tausonite (strontium titanate) by TM → cell volume per atom 12.1 Å³/atom [measured: volume = 11.91 Å³/atom (diffraction)]